Experimentally, unstrained Mn2BaGe2 (I4/mmm) has an ordered moment of 3.66 μB (for Mn, 2 K, neutron powder diffraction). Calculations on Mn2BaGe2 (space group I4/mmm) (+2% biaxial (001) strain at constant perpendicular cell length) with r2SCAN meta-GGA yield a N(E) within ~0.2 eV of EF of 0.572 states/eV per atom, a spin polarisation in the vicinity of the Fermi level of -3.33 % and a largest local magnetic moment (spin contribution) of 3.290 μB.
Calculations on Pt2P (space group P4/mmm) with r2SCAN meta-GGA yield an atomic volume of 15.9 Å³ per atom.
With DSH, we obtain for C5H8N4O4 (space group Cc) (under 2 GPa) a calculated minimum direct energy gap of 7.095 eV.
Calculations on Sr6AgIn (space group I4/mmm) (-0.75% uniaxial strain along [110]) with r2SCAN meta-GGA yield a unit cell dimension a of 5.787 angstrom, a c-axis length of 20.80 angstrom, a mass density of 3.568 g cm⁻³, an average distance from each atom to its closest neighbor of 3.606 angstrom, a shortest Ag–neighbor distance in the first coordination shell of 3.450 angstrom and a first-shell Ag bond distance (max.) of 3.450 angstrom.
Calculations on CoGeOS (space group P4/nmm) with rev-vdW-DF2 yield a calculated band-gap energy of 0.00 eV.
When unstrained NbO (NaCl type, Pm-3m) is measured, the band gap is 0 eV (a metal, no gap). With r2SCAN meta-GGA, we obtain for niobium monoxide (NbO) (space group Pm-3m) (shear strain of +4.5% between the [001] and [110] directions) a calculated band-gap energy of 0.00 eV.
With PBEsol+D3, we obtain for AlRbSe2O8 (space group P-3m1) (under 12 GPa) (remark: doubtful) a hole eff. mass (directional harmonic avg.) of 2.250 m₀.
With SevenNet-0 (machine-learned potential), we obtain for CoInSb (space group F-43m) a shear modulus (VRH average) of 22.78 GPa, a modulus of elasticity (Hill average) of 63.68 GPa, an elastic tensor component C11 of 144.5 GPa, an elastic tensor component C12 of 83.95 GPa, an elastic tensor component C44 of 18.80 GPa and a Poisson's ratio from the Hill-averaged bulk and shear moduli of 0.398.
With PET-MAD-S 1.6+D3(BJ) (machine-learned potential), we obtain for Cs3MoO3Br3 (space group R3) an atomic volume of 30.0 Å³ per atom.
Calculations on C10H10Cl4N2Zn (space group P2_1/c) with CAM-B3LYP yield a calculated band-gap energy of 6.37 eV.
Calculations on PbZn4S3Se2 (space group I4mm) with r²SCAN-L yield a N(E) within ~0.2 eV of EF of 0.091 states/eV per atom.
Calculations on CrTi3C4 (space group Cmmm) with GGA-PBEsol yield an atomic volume of 9.5 Å³ per atom.